Simulation summary

## CuSc3As2Te2 [No. 115]
HSE06 hybrid DFT results
remark: without LO-TO splitting
highest Γ-point phonon frequency: 279 cm^-1

## SrCaF4 [No. 123]
r2SCAN meta-GGA results
lowest zone-center optical phonon frequency (negative if imaginary): 159.8 cm^-1
lattice thermal conductivity (κxx + κyy + κzz)/3 at room temperature: 6.705 W/mK
κL (⊥ c, 300 K): 7.308 W/mK
lattice thermal conductivity κL along c at room temperature: 5.502 W/mK
average lattice thermal conductivity of the isotopically pure crystal at room temperature: 6.723 W/mK
experimental value: SrCaF4 (alloy, Fm-3m): thermal conductivity = 3.38 W/(m K) (295 K)

## AgCuAsO4 [No. 82], +1.5% shear strain between [100] and [001]
GGA-PBEsol results
lowest zone-center optical phonon frequency (negative if imaginary): 71.80 cm^-1

## Ti2Se [No. 194]
GGA-PBEsol results
remark: without LO-TO splitting
highest Γ-point phonon frequency: 330 cm^-1

## AgSn2Sb [R3m]
BEEF-vdW results
mean density of states in a window of roughly ±0.2 eV centred on EF: 0.494 states/eV per atom
mean carrier speed at the Fermi energy: 8.319 10⁵ m/s

## Ba2ZrTiO6 [No. 225], +1.5% uniaxial strain along [111], other dimensions held
GGA-PBEsol results
lowest zone-center optical phonon frequency (negative if imaginary): 88.91 cm^-1
relative permittivity εr (electronic contribution, averaged over directions): 5.683
orientationally averaged refractive index in the long-wavelength limit: 2.384
extraordinary minus ordinary refractive index: 0.009

## MgZnTe2 [No. 115], -2.25% biaxial strain in the (001) plane, other dimensions held
TASK results
calculated energy band gap: 3.34 eV

## Mg2TiO4 [C2/m]
GGA-PBEsol results
E_form: -2.88 eV per atom
experimental value: Mg2TiO4 (Fd-3m): formation enthalpy = -2163.3 kJ/mol, or -3.203 eV/atom (298 K)